crystal & symmetry & theory & remark & result & lab value \\
\hline
K$_{2}$Dy$_{2}$PaS$_{6}$ & C2/m & r2SCAN+rVV10 & 4f levels left out & energy above hull 26 meV/atom; density 4.45 g/cm³; net moment without 4f moments 1 μB per formula unit; formation energy with spin-orbit coupling -2.092 eV/atom & - \\
YbPb$_{3}$ & Pm$\bar{3}$m & r2SCAN meta-GGA & - & electrons per atom (filled shells, Yb 5d) 1.8; band centre from the Fermi level (filled shells, Yb 5d) -4.23 eV; electrons per atom (filled shells, Yb 4f) 13.8; band centre from the Fermi level (filled shells, Yb 4f) -0.64 eV; electrons per atom (filled shells, Pb 6s) 1.6; band centre from the Fermi level (filled shells, Pb 6s) -8.55 eV & - \\
DyS & Fm$\bar{3}$m & r2SCAN meta-GGA & - & interband ε2 (3 eV) 1.1; interband ε2 (5 eV) 2.8 & - \\
juangodoyite Na$_{2}$Cu(CO$_{3}$)$_{2}$ & P2$_{1}$/c & r2SCAN meta-GGA & - & elastic constant (C46) 0.8 GPa & - \\
Ag$_{3}$ReBr$_{7}$ & Cm & HSE06 hybrid DFT & - & calculated least direct gap 2.35 eV & - \\
Ba$_{2}$CeGeO$_{6}$ & Fm$\bar{3}$m & r2SCAN meta-GGA & - & distance to the next conduction band 0.27 eV; hole mass 2.6 m_e; hole density of states mass 8.9 m_e; effective density of valence states at 300 K 6.6e+20 per cm³; distance to the next valence band 0.00 eV & - \\
ZrCl$_{3}$ & C2/m & r2SCAN+rVV10 & - & electron mass within layers 2.2 m_e; electron density of states mass 8.5 m_e; effective density of conduction states at 300 K 6.2e+20 per cm³; distance to the next conduction band 0.34 eV; hole mass 3.4 m_e; hole mass within layers 2.4 m_e & - \\
C6H6BBrO2 & P-1 & r2SCAN+rVV10 & - & volume 10.8 Å³ per atom & volume = 11.61 Å³/atom (108 K, diffraction) \\